Co2FeMn (#225), transition: Curie
functional: PBE force theorem, Monte Carlo
magnetic ordering temperature T_C (force theorem): 1472 K

F2OTh (#141)
functional: HSE
theoretical bandgap energy: 6.97 eV

As3KZn4 (#166)
functional: HSE
theoretical bandgap energy: 0.68 eV

Ac2Cu2O5 (Cmcm)
functional: r²SCAN
net spin moment: 0.00 μB per atom

Bi2CoMnO6 (#146)
functional: r2SCAN+U
E_form: -1.50 eV/atom

Rb2Te7 (#148)
functional: HSE
theoretical smallest direct band-gap energy E_g,dir: 0.81 eV

Ba8O24PdTe5 (#160)
functional: r²SCAN
site magnetic moment (max.): 1.26 Bohr magnetons
saturation magnetic polarisation J_s: 0.04 T

Cu2LiS4Sb (#111)
functional: HSE
theoretical smallest direct band-gap energy E_g,dir: 1.00 eV
mass per unit volume: 3.96 g/cm3

Fe2Ga9 (I4/mmm)
functional: GGA-PBE
site magnetic moment (max.): 1.73 Bohr magnetons
saturation magnetic polarisation J_s: 0.00 T
magnitude of the spin polarisation P at the Fermi energy: 0.0 %
energy change from FM to the most stable non-FM ordering: -41 meV per magnetic atom

As2Sb2ThU (#107)
functional: r2SCAN+rVV10
E_form: -0.92 eV/atom

BeCuO5Ra3 (#11)
functional: r²SCAN
E_form: -2.30 eV/atom

Nd4Ni4O11 (#2)
functional: r2SCAN+U
E_form: -2.47 eV/atom

K6Pb7Tl2 (#1)
functional: HSE
theoretical bandgap energy: 0.47 eV

F6PaRb (#67)
functional: r²SCAN
mass per unit volume: 4.96 g/cm3
ΔE vs. competing phases: -38 meV per atom
cohesive energy per atom: 5.42 eV/atom

Ag3U4O13 (Amm2)
functional: r2SCAN+U
mass per unit volume: 7.19 g/cm3
ΔE vs. competing phases: 44 meV per atom
Fermi-level density of states: 0.03 per eV per atom

K2O4Os (#38)
functional: r²SCAN
site magnetic moment (max.): 0.67 Bohr magnetons
saturation magnetic polarisation J_s: 0.00 T
energy change from FM to the most stable non-FM ordering: -57 meV per magnetic atom

AgV2S4 (C2/m)
functional: r²SCAN
E_form: -0.91 eV/atom

IrZnB (Fdd2)
functional: GGA-PBE
volume per atom: 12.6 Å³/atom

AsLi7Se2 (#139)
functional: r2SCAN+rVV10
mass per unit volume: 2.86 g/cm3
ΔE vs. competing phases: 29 meV per atom
cohesive energy per atom: 3.13 eV/atom

FeCr2S4 (P-3m1)
functional: GGA-PBE
mass per unit volume: 3.91 g/cm3
ΔE vs. competing phases: 70 meV per atom
cohesive energy per atom: 4.23 eV/atom
Fermi-level density of states: 0.17 per eV per atom
experiment: FeCr2S4 (daubréelite, Fd-3m): density = 3.81 g/cm³ (measured density, natural mineral)

Sm2MgGa2 (P4/mbm)
functional: GGA-PBE
volume per atom: 24.8 Å³/atom

Heusler Co2MnGa (Fm-3m)
functional: GGA-PBE
E_form: -0.21 eV/atom
experiment: formation enthalpy = -120 kJ/mol (powder, 298 K, high-temperature direct synthesis calorimetry)

Co2GaNb2Sb (#160)
functional: r²SCAN
ΔE vs. competing phases: -31 meV per atom

Cs2Te (Pnma)
functional: GGA-PBE
volume per atom: 54.8 Å³/atom